Ge-IV; DFT (PBE); volume: 22 Å³ per atom [lab value: Ge (Fd-3m): volume = 22.63 Å³/atom (298 K, diffraction)]
monoclinic O4 Si1 Ti1 (space group #3), biaxial ε∥ = +2.4%, (001) plane; rigid-ion Morse (force field); energy relative to the unstrained cell: 2.233 meV/atom; mean in-plane stress, positive in tension: 0.978 GPa
trigonal Cd3 Se2 Te1 (space group #156); bond-order (force field); lowest optical phonon at the zone centre (negative if imaginary): 46.31 cm⁻¹
tetragonal Cu1 Mg1 O2 (space group #129); rev-vdW-DF2 (remark: doubtful); density of states within about 0.2 eV of the Fermi level: 0.381 states/eV per atom
tetragonal As1 Ga2 Sb1 (space group #115), at a pressure of 1 GPa; DFT (PBEsol) (remark: doubtful: the gap is so narrow that the bands may be crossed or inverted); calculated band gap: 0.1 eV [lab value: GaAs0.5Sb0.5 (alloy, F-43m) at ambient pressure: band gap = 0.81 eV]
cubic PbHfO3 (space group Pm-3m), at 5 GPa; revTPSS; volume: 14 Å³ per atom [lab value: PbHfO3 (Pbam) at ambient pressure: volume = 13.97 Å³/atom (diffraction)]
BiSbSe3 (space group Cc); DFT (PBE) (remark: without LO-TO splitting); top optical phonon: 190 cm⁻¹
CdI2-type HfS2; DFT (PBE); calculated smallest direct gap: 1.809 eV
rhombohedral Fe1 O3 P1 (space group #160), -1.5% biaxial (0001) strain at constant perpendicular cell length; DFT (PBEsol) (remark: doubtful); energy relative to the unstrained cell: 6.094 meV/atom
orthorhombic Ba4 Cr2 O7 (space group #64); r2SCAN meta-GGA; largest spin moment on one atom: 2.800 μB
tetragonal O5 Ta1 V1 (space group #107); DFT (PBEsol); density: 4.365 g/cm³; mean distance to the nearest neighbour: 1.797 Å; lattice constant a: 5.091 Å; lattice constant c: 9.157 Å; mean distance from the V site to its 5 nearest neighbours: 1.790 Å
tetragonal As1 Cu1 V4 (space group #124); DFT (PBE); largest spin moment on one atom: 0.150 μB
rhombohedral Na1 Nb1 O3 (space group #160); DFT (PBEsol); lattice constant a: 5.576 Å; lattice constant c: 6.879 Å; density: 4.408 g/cm³; mean distance to the nearest neighbour: 2.023 Å; shortest distance from Nb to its first shell of neighbours: 1.892 Å; longest distance from Nb to its first shell of neighbours: 2.075 Å [lab value: Na1 Nb1 O3 (orthorhombic, Pbcm): density = 4.55 g/cm³]
tetragonal Ba2 O6 Sn1 Ti1 (space group #123), biaxial ε∥ = +2.4%, (001) plane; rigid-ion Morse (force field); energy relative to the unstrained cell: 11.40 meV/atom; mean in-plane stress, positive in tension: 5.441 GPa
orthorhombic O4 Ta1 Ti1 (space group #65); HSEsol; net moment: 0.2 μB per atom
monoclinic Nb1 Se3 Ta1 (space group #11), at a pressure of 2 GPa; DFT (PBE); longest distance from Se to its first shell of neighbours: 2.947 Å; change in volume: -2.656 %
monoclinic Ag1 Cu1 Pd2 (space group #12); EAM (force field) (remark: without LO-TO splitting); top optical phonon: 213 cm⁻¹
tavorite LiHFePO5, in the ferromagnetic phase; r2SCAN0; largest spin moment on one atom: 4.386 μB
orthorhombic O5 Ta2 (space group #59); WC; calculated band gap: 2.0 eV [lab value: O5 Ta2 (phase not stated): band gap = 4.0 eV]
Nb3Mn4RuC2 (space group P4/mbm); DFT (PBE); largest spin moment on one atom: 0.010 μB
cubic Cl2 Ti1 (space group #225); DFT-LDA; largest spin moment on one atom: 2.103 μB
α-NaFeO2-type SrHfN2 (space group R-3m); rev-vdW-DF2; bulk modulus: 159 GPa
B2 PdMn (space group Pm-3m); MS2 (remark: not the ground state); density of states within about 0.2 eV of the Fermi level: 0.496 states/eV per atom; mean Fermi velocity: 6.790 10⁵ m/s; spin polarisation near the Fermi level: -36.81 %; largest spin moment on one atom: 3.957 μB [lab value: PdMn (P4/mmm): ordered moment = 4.4 μB (for Mn, neutron diffraction)]
cubic LaGaO3; GW (G₀W₀@PBE); calculated band gap: 4.3 eV [lab value: LaGaO3 (orthorhombic perovskite, Pnma): band gap = 4.4 eV]
tetragonal C2 Mg1 (space group #139); PET-MAD-S 1.6 (machine-learned potential); volume: 12 Å³ per atom
B2 FeSi; DFT (PBEsol); shear modulus (Hill average): 123.7 GPa; Young's modulus (Hill average): 320.2 GPa; energy relative to the P213 structure: 3.29 meV/atom [lab value: FeSi (P213): shear modulus = 116.5 GPa (ultrasonic interferometry with synchrotron X-rays), Young's modulus = 310 GPa]
monoclinic As3 Ga5 Sb2 (space group #8); PBE0; calculated smallest direct gap: 1.541 eV [lab value: GaAs0.6Sb0.4 (alloy, F-43m): band gap = 0.95 eV (298 K, E0 transition; flash-evaporated films and bulk samples, optical measurement)]
cubic In4 P3 Sb1 (space group #215); GFN1-xTB (tight binding); lowest optical phonon at the zone centre (negative if imaginary): 22.83 cm⁻¹
rhombohedral Li1 O2 W1 (space group #166); DFT-LDA; density of states at the Fermi level: 0.191 states/eV per atom
GeZrO4 (space group R-3m); DFT (PBEsol); density: 6.300 g/cm³; mean distance to the nearest neighbour: 2.113 Å; lattice constant a: 3.424 Å; lattice constant c: 17.75 Å; mean distance from the Ge site to its 8 nearest neighbours: 2.101 Å
HfZr4Ti3Si8 (space group Pm); LAK; calculated band gap: 0.0 eV
tetragonal Al4 As2 P1 Sb1 (space group #82), biaxial ε∥ = +2.4%, (110) plane; GFN1-xTB (tight binding); energy relative to the unstrained cell: 9.829 meV/atom; mean in-plane stress, positive in tension: 2.873 GPa